B2 CaO by HSEsol -> calculated direct band gap 4.749 eV [experimental value: CaO (NaCl type, Fm-3m): smallest direct gap = 6.88 eV (single crystal, 2 K, direct gap at X point)]
Cu4Sc3Ti (space group #123) by SOGGA (remark: doubtful: it includes the strain energy of another functional's geometry) -> enthalpy of formation -0.17 eV/atom
CaPdCu2 (space group R3m) by SOGGA -> density of states N(E) averaged over approximately EF ± 0.2 eV 0.371 states/eV per atom, ⟨vF⟩ 6.972 10⁵ m/s
trigonal BaSi2 (space group #164), P = 2 GPa by HSE06 (remark: doubtful) -> ⟨vF⟩ 6.805 10⁵ m/s
GaPdRuTi (space group #119) by PET-OMat-S (machine-learned potential) -> stiffness matrix element C44 88.04 GPa, Voigt-Reuss-Hill Poisson ratio ν_VRH 0.330, longitudinal sound velocity vl (polycrystalline) 5.466 km s⁻¹, aggregate shear-wave velocity VS 2.752 km s⁻¹, Debye temperature (elastic) 375.5 K
LuNbO4 (space group C2/m) by vdW-DF-cx (remark: doubtful: it includes the strain energy of another functional's geometry) -> enthalpy of formation -3.13 eV/atom
NiPtRuTa (space group #47) by PBEsol -> enthalpy of formation -0.49 eV/atom
ZnGaAlS2O2 (space group C2), -1% biaxial strain in the (001) plane by PBEsol -> strain-induced change in total energy 1.746 meV per atom, mean biaxial stress (tension positive) -1.741 GPa
Al3BN2P2 (space group #115) by r2SCAN+rVV10 -> calculated direct band gap 0.767 eV
MgPb3Se4 (space group #123) by r²SCAN -> calculated E_gap 0.59 eV
Al4P3ScSe3 (space group #25) by SCAN+rVV10 -> directionally averaged hole effective mass (harmonic mean) 0.835 m_e
Cs3Na4RbSe2Te2 (space group #107) by PBEsol -> average ε∞ 4.330, n∞ (orientational average) 2.081, birefringence (ne − no) -0.013
CoS6V2 (space group #12), at the lattice parameters of MnV2S6 by LDA -> magnetization M 0.05 μB per atom
Br5Cs2HfI (space group #107), ε = +2% along [110], all other strain components zero by r²SCAN -> strain-induced change in total energy 0.765 meV per atom, uniaxial stress (tension positive) 0.312 GPa
Ag2K2SeTe (space group #187) by MACE-MPA-0 (machine-learned potential) (remark: without LO-TO splitting) -> highest optical phonon frequency at Γ 159 cm^-1
Ag2KO3PS (space group #8), at the lattice parameters of KNa2PO3S by PBEsol -> calculated E_gap 1.24 eV
Re3S5Te (space group #8) by rev-vdW-DF2 -> density of states N(E) averaged over approximately EF ± 0.2 eV 0.649 states/eV per atom
TaRh2Zn (space group P4/mmm) by PBEsol -> product of resistivity and electron mean free path, averaged over directions 7.216 10⁻¹⁶ Ω m², basal-plane resistivity scaling figure of merit (ρ0λ) 7.074 10⁻¹⁶ Ω m², c-axis resistivity–mean free path product 7.518 10⁻¹⁶ Ω m², Voigt-Reuss-Hill Poisson ratio ν_VRH 0.366, longitudinal sound velocity vl (polycrystalline) 4.799 km s⁻¹, aggregate shear-wave velocity VS 2.205 km s⁻¹
CuNSr6 (space group #12) by r²SCAN -> atomic volume 39.4 Å3/atom
MnZn5 (space group #65) by HSE06 -> enthalpy of formation -0.01 eV/atom
rocksalt AlN, ε_biax = -0.5% in the (001) plane by vdW-DF3-opt1 -> atomic volume 8.3 Å3/atom [experimental value: unstrained AlN (P63mc): volume = 10.43 Å³/atom (diffraction)]
AgTi (space group #51) by PET-OMat-S (machine-learned potential) -> lowest q = 0 optical phonon frequency ν_opt (minus sign if imaginary) 89.58 cm^-1
GePt2SnZr2 (space group #160) by r²SCAN -> enthalpy of formation -1.13 eV/atom
Hf2N4TiZr (space group #10) by r²SCAN -> volumetric mass density 10.17 g/cm^3, average nearest-neighbor distance ⟨dNN⟩ 2.229 Å, unit-cell parameter a 5.488 Å, b-axis lattice constant 3.175 Å, cell length c 5.490 Å, cell angle beta (conventional cell) 109.5 degrees
D022 TaAl3 (space group I4/mmm) by PET-OMat-S (machine-learned potential) -> lowest q = 0 optical phonon frequency ν_opt (minus sign if imaginary) 165.9 cm^-1
Cu2O3Sr (space group #59), -1.5% strain applied along the [001] axis by HSE06 -> density of states N(E) averaged over approximately EF ± 0.4 eV 0.232 states/eV per atom, strain-induced change in total energy 1.026 meV per atom, uniaxial stress (tension positive) -1.601 GPa
CNTi3W (space group #38) by r²SCAN -> enthalpy of formation -0.90 eV/atom
AlIrMgZr (space group #216) by PBEsol -> stiffness matrix element C44 101.9 GPa, Voigt-Reuss-Hill Poisson ratio ν_VRH 0.312, longitudinal sound velocity vl (polycrystalline) 5.264 km s⁻¹, aggregate shear-wave velocity VS 2.752 km s⁻¹, Debye temperature (elastic) 361.3 K
MgO3Zn2 (space group #164) by RPA@r2SCAN -> enthalpy of formation -2.12 eV/atom
AgF4Na (space group #140) by PET-MAD-S 1.6 (machine-learned potential) -> atomic volume 13.4 Å3/atom [experimental value: volume = 13.50 Å³/atom (diffraction)]
BaMnAs (space group P4/nmm) by PBEsol -> atomic volume 25.9 Å3/atom
CdI6Sn2 (space group #12), +1% strain applied along the [100] axis by r2SCAN+rVV10 -> lowest q = 0 optical phonon frequency ν_opt (minus sign if imaginary) 20.87 cm^-1